## ScSb3S6 (P2_1/m, monoclinic)
r2SCAN meta-GGA results
formation energy per atom: -0.75 eV per atom

## Bi2O3 (P-3m1)
r2SCAN meta-GGA results
bulk modulus B_0: 128 GPa
lab value: Bi2O3 (alpha, monoclinic, P21/c): bulk modulus 85.4 GPa (powder, 300 K, high-pressure synchrotron XRD)

## CaNbO3 (Pnma), (012) surface
r2SCAN meta-GGA results
vacuum work function: 2.51 eV

## Sc3Ni8Zn3Al2 (Pm-3m)
r2SCAN meta-GGA results
formation energy per atom: -0.46 eV per atom

## SnY2BaSe6 (P-1, triclinic)
r2SCAN meta-GGA results
magnetic moment per atom: 0.00 μB per atom

## Hf4Nb2Fe7 (R-3m)
r2SCAN meta-GGA results
shear modulus: 82 GPa
Young's modulus E: 208 GPa

## W2V3B4C3 (P-6m2, hexagonal)
r2SCAN meta-GGA results
computed E_g: 0.00 eV

## PtMnO3 (R3c, rhombohedral)
r²SCAN+U with spin-orbit coupling results
spin canting angle: 0.45 deg
weak moment m_WFM per magnetic atom: 0.048 μ_B